Simulation summary

monoclinic lead chromate (PbCrO4) [P21/c, no. 14]; r²SCAN; bulk elastic modulus 49 GPa [measured: bulk modulus 57 GPa (powder, 295 K, X-ray diffraction in a diamond cell)]
table salt (NaCl); RPBE; bulk elastic modulus 20 GPa [measured: bulk modulus 24 GPa (300 K)]
cubic Ru4LaP12 [Im-3, no. 204]; optB86b-vdW; bulk elastic modulus 167 GPa [measured: bulk modulus 172 GPa (powder, high-pressure synchrotron XRD)]
orthorhombic BaV2O6·H2O [P212121, no. 19]; optB86b-vdW; bulk elastic modulus 35 GPa
tetragonal terbium tetraboride (TbB4) [P4/mbm, no. 127]; vdW-DF2; bulk elastic modulus 170 GPa [measured: bulk modulus 176.1 GPa (powder, 295 K, diamond-cell XRD to 10 GPa)]
monoclinic indium niobate (InNbO4) [P2/c, no. 13]; r²SCAN+D4; bulk elastic modulus 184 GPa [measured: bulk modulus 179 GPa (powder, synchrotron X-ray diffraction under pressure)]
CoF2 [P42/mnm]; PBE+U; bulk elastic modulus 98 GPa [measured: bulk modulus 110.41 GPa (rutile, 298 K, adiabatic, Hill average from single-crystal elastic constants, ultrasonic pulse)]
inyoite (CaB3O3(OH)5·4H2O); r²SCAN; bulk elastic modulus 32 GPa